Calculated properties

Q: What does DFT (PBEsol) give for SnSi7C8 [Pm] (+4.5% shear strain between [010] and [100])?
A: The mean distance to the nearest neighbour is 1.889 Å, the shortest distance from Si to its first shell of neighbours is 1.822 Å and the longest distance from Si to its first shell of neighbours is 1.964 Å.

Task: estimate the DFT-LDA result for InScY6N8 [C2/m, no. 12] (ε_[001] = -1.2%, uniaxial).
Answer: volume 13.3 Å³/atom

Task: estimate the DFT (PBE) result for In3Fe20C6 [Fm-3m, no. 225].
Answer: formation energy 0.11 eV/atom

Q: What does MS2 give for a free-standing 2D crystal of CrSSe?
A: The net magnetic moment is 0.75 μB/atom.

Task: estimate the DFT (PBEsol) result for hcp scandium (1.5 GPa) (remark: without LO-TO splitting).
Answer: highest zone-center phonon frequency 245 cm-1
Experiment gives Sc (P63/mmc) at ambient pressure a highest zone-centre phonon of 230.5 cm⁻¹ (inelastic neutron scattering).

Q: What does rev-vdW-DF2 give for beta-Pb3P2O8 [R-3m]?
A: The mean electron effective mass is 0.57 m_e.

Task: estimate the TPSS result for a free-standing 2D crystal of Bi2Sb2SeS3Te2 (remark: doubtful).
Answer: ionization energy 5.83 eV

Q: What does DFT (PBEsol) give for Sb2SeTe2 [C2/m] (+1.5% biaxial strain in the (001) plane, other dimensions held)?
A: The energy relative to the unstrained cell is 3.030 meV/atom and the mean in-plane stress, positive in tension is 1.066 GPa.

Q: What does DFT (PBE) give for HfC [P63mc] (-1.5% biaxial strain in the (0001) plane)?
A: The strain normal to the (0001) plane is 2.706 %.

Q: What does r2SCAN meta-GGA give for rock-salt InN [Fm-3m]?
A: The volume is 12.7 Å³/atom.
In experiments on InN (P63mc), the volume is 15.39 Å³/atom (diffraction).

Task: estimate the DFT (PBE) result for cobalt monoaluminide [P-6m2, no. 187].
Answer: Drude plasma energy (along c) 8.254 eV, resistivity times mean free path, ρλ (mean over directions) 7.938 10⁻¹⁶ Ω m², resistivity times mean free path, ρλ (in the basal plane) 11.33 10⁻¹⁶ Ω m² and resistivity times mean free path, ρλ (along c) 4.967 10⁻¹⁶ Ω m²

Q: What does DFT (PBE) give for Y4NiSn8 [Pmm2]?
A: The net magnetic moment is 0.00 μB/atom.